Calculated properties

[PBEsol] TaNi2Si2 (I4/mmm): cell volume per atom = 13 Å^3/atom
[PBEsol] NaHS (I4/m): cell volume per atom = 17 Å^3/atom
[SevenNet-0 (machine-learned potential)] In2GaTe2Se (P-3m1): cell volume per atom = 28 Å^3/atom
[PBEsol] K2Cd2OSe2 (C2/m), under biaxial strain of -3% in the (010) plane: cell volume per atom = 24 Å^3/atom
[MS0] NbP2 (Immm): cell volume per atom = 16 Å^3/atom
[SevenNet-0 (machine-learned potential)] Ti2CoAl (F-43m): cell volume per atom = 14 Å^3/atom
[PBEsol] Ga2AlAsBi2 (P3m1): cell volume per atom = 29 Å^3/atom
[HSE06+D3(BJ)] ZrSn2S2Se4 (C2/m), under an applied pressure of 2 GPa: cell volume per atom = 23 Å^3/atom
[PBEsol] HgSc2Se2Te2 (C2): cell volume per atom = 32 Å^3/atom
[PBEsol] Ca3Zn (Pm-3m): cell volume per atom = 31 Å^3/atom
[vdW-DF2] TiZr2 (I4/mmm): cell volume per atom = 22 Å^3/atom
[PBEsol] Ga3Al2PAs4 (R3m), uniaxial strain ∥ [11-20]: -0.8%: cell volume per atom = 22 Å^3/atom
[r2SCAN] beta-cristobalite SiO2 (I-42d): cell volume per atom = 15 Å^3/atom [measured: SiO2 (P3121): volume = 12.56 Å³/atom (diffraction)]
[optB86b-vdW] WCoAl5 (P4/mmm): cell volume per atom = 15 Å^3/atom
[WC] AlB2-type ZrB2 (P6/mmm): cell volume per atom = 10 Å^3/atom [measured: volume = 10.18 Å³/atom (diffraction)]
[r2SCAN+D3(BJ)] AlSe2 (P-1): cell volume per atom = 26 Å^3/atom
[HSE06] In3Al2Sb3As2 (R3m): cell volume per atom = 30 Å^3/atom
[PET-MAD-S 1.6 (machine-learned potential)] W-phase MgYZn2: cell volume per atom = 20 Å^3/atom
[PBEsol] FeSi2 (Fm-3m), under biaxial strain of -1% in the (111) plane: cell volume per atom = 13 Å^3/atom [measured: unstrained FeSi2 (P4/mmm): volume = 12.88 Å³/atom (diffraction)]
[r2SCAN+D3(BJ)] NbTiS4 (P-1): cell volume per atom = 19 Å^3/atom
[PBEsol] Y4Ir3Pd (P4/mmm): cell volume per atom = 20 Å^3/atom
[HSE06] PtNiSi (P3m1): cell volume per atom = 13 Å^3/atom
[LDA] CdZn2As2 (R-3m): cell volume per atom = 19 Å^3/atom
[rVV10] CIN (R3m), under an applied pressure of 3 GPa: cell volume per atom = 21 Å^3/atom